DFT results

Q: What does r2SCAN give for V_Rh^0 (site 2 of 3) in WRh3 (space group No. 12) (32-atom cell, Rh-rich)?
A: The formation enthalpy is 2.82 eV.

Q: What does PET-OMat-S (machine-learned potential) give for Cu2HgGeSe3Te (space group No. 38)?
A: The volume is 25.4 Å^3/atom.

Q: What does r2SCAN+rVV10 give for a neutral Zn vacancy (site 1 of 2) in MgCdZn6O8 (space group P3m1) (32-atom cell)?
A: The theoretical widest band gap in the vicinity of the Fermi level is 1.206 eV and the theoretical HOMO-LUMO energy gap ΔE_HL is 0.000 eV.

Q: What does optB86b-vdW give for VFeP (space group Pnma)?
A: The density of states within about 0.4 eV of the Fermi energy is 0.788 states/eV per atom.

Task: estimate the r2SCAN result for Zn_Ga in Sr2RuGa6 (space group No. 147) (1 in 18).
Answer: energy of substitution 0.41 eV

Q: What does rev-vdW-DF2 give for Hf4ZrSSe9 (space group Cm) (remark: doubtful)?
A: The average electron effective mass is 0.45 m0.

Task: estimate the PBEsol result for V4Pt5Au (1 1 0) (space group No. 123) (5.7 Å film).
Answer: surface energy σ 2.63 J/m²

Q: What does HISS give for Ag_Ir (11-fold site) in Mg2Ta2Ir3 (space group No. 166) (1 in 12)?
A: The density of states within about 0.4 eV of the Fermi energy is 0.211 states/eV per atom.

Task: estimate the PET-MAD-S 1.6 (machine-learned potential) result for La3AlGa3 (space group No. 44).
Answer: ΔE_f -0.68 eV per atom

Q: What does PBEsol give for CaRhCoP2 (space group No. 119)?
A: The density of states within about 0.2 eV of the Fermi energy is 0.627 states/eV per atom, the spin polarization ratio near the Fermi energy is 12.01 %, the arithmetic mean of the Voigt and Reuss shear moduli is 79.42 GPa, the aggregate Young's modulus Y (VRH) is 197.9 GPa, the elastic constant C11 is 228.6 GPa and the elastic constant C12 is 65.68 GPa.

Task: estimate the PET-OMAD-S (machine-learned potential) result for Nb4W3Mo4 (1 1 0) (space group No. 12) (8.9 Å film).
Answer: surface energy σ 3.02 J/m²

Q: What does r2SCAN give for a film, in (100) orientation, of CaAgCuSi2 (about 8 Å thick, with Cd for the outermost Ag)?
A: The density of states within about 0.2 eV of the Fermi energy is 0.323 states/eV per atom.

Q: What does HISS+SOC give for the (10-10) surface of Ti2RuAl3 (space group P63/mmc) (4.4 Å film)?
A: The work function is 3.69 eV.

Q: What does PBEsol give for Co substituting for Rh in CrRh (space group P4/mmm) (1 in 16)?
A: The energy of substitution is 0.22 eV.

Q: What does PBEsol give for MgZn2HgTe4 (space group No. 82) (remark: doubtful)?
A: The direction-averaged optical dielectric constant is 9.296 and the n_avg (long-wavelength limit, mean over directions) is 3.049.

Task: estimate the r2SCAN result for a neutral Fe vacancy in FeIn2S4 (space group I-42m) (35-atom cell).
Answer: net spin magnetic moment per cell 18 μ_B and highest spin moment of any atom 3.587 μ_B

Q: What does r2SCAN give for V substituting for Ti (site 4 of 4) in Ti4O7 (space group P-1) (1 in 16) (remark: doubtful: the cells may be in different spin or electronic states, so their differences needn't come from the stated change)?
A: The energy of substitution is 1.09 eV.

Task: estimate the r2SCAN+rVV10 result for Sc2RhIn8 (space group No. 123).
Answer: density of states within about 0.4 eV of the Fermi energy 0.358 states/eV per atom

Task: estimate the HSE06 result for Sc3IrO (10-10) (space group No. 167) (5.3 Å film) (remark: doubtful: it includes the strain energy of another functional's geometry).
Answer: surface energy σ 1.35 J/m²

Q: What does r2SCAN give for Fe4PtPd2Ni3 (1 1 0) (space group No. 99) (5.5 Å film)?
A: The average distance from each atom to its closest neighbor is 2.468 angstrom, the film thickness measured between the outermost atomic centers is 3.983 angstrom and the minimum nearest-neighbour distance is 2.326 angstrom.

Task: estimate the HSE06+D3 result for a sheet of Bi2Sb2Se3Te3 (space group P2/m) (2 layers).
Answer: theoretical energy band gap 0.62 eV

Task: estimate the r2SCAN result for Sr2Fe3O3S2 (space group Pbam).
Answer: density of states within about 0.4 eV of the Fermi energy 0.258 states/eV per atom, spin polarization ratio near the Fermi energy -87.04 % and highest spin moment of any atom 3.497 μ_B
As measured, it has an ordered moment of 3.6 μB (for Fe, 2 K, neutron powder diffraction).

Task: estimate the HSE06 result for Se_P in Nb5B2P (space group No. 140) (25% Se).
Answer: density of states within about 0.4 eV of the Fermi energy 0.231 states/eV per atom

Task: estimate the r2SCAN+rVV10 result for a neutral Re-on-Se antisite defect (site 1 of 4) in orthorhombic ReW2NbSe8 (space group Imm2, No. 44) (24-site supercell).
Answer: mean radial shift ⟨Δr⟩ of the defect's first neighbours (negative if inward) -0.045 angstrom and greatest distance moved by any host atom 0.100 angstrom

Task: estimate the PBEsol result for AuAg3In8 (1 1 1) (space group No. 221) (11.4 Å film) (remark: doubtful).
Answer: surface energy σ 0.61 J/m²

Task: estimate the HISS result for CsCl-type LaIn (space group Pm-3m).
Answer: theoretical energy band gap 0.00 eV

Task: estimate the HSE06 result for Br_Se in CdAl2S3Se (space group No. 1) (1 in 5) (remark: doubtful: it includes the strain energy of another functional's geometry).
Answer: energy of substitution 2.02 eV

Task: estimate the SOGGA result for a film, in (001) orientation, of TiNiCu2 (about 10 Å thick ({001} on the underlying tetragonal axes)).
Answer: theoretical energy band gap 0.00 eV

Q: What does r2SCAN give for Ag2AlBSe4 (space group No. 82)?
A: The a-axis lattice constant is 5.872 angstrom and the c is 10.14 angstrom.

Task: estimate the sX-LDA result for CoAg3C6N6 (space group P-31m).
Answer: theoretical widest band gap in the vicinity of the Fermi level 5.396 eV and theoretical HOMO-LUMO energy gap ΔE_HL 5.396 eV

Q: What does HSE06 give for Re_In in NaCl-type InAs (1 in 16) (remark: doubtful: it includes the strain energy of another functional's geometry)?
A: The energy of substitution is 1.00 eV.

Task: estimate the LDA (VWN) result for NaBaSrO6I (space group No. 216).
Answer: average electron effective mass 0.47 m0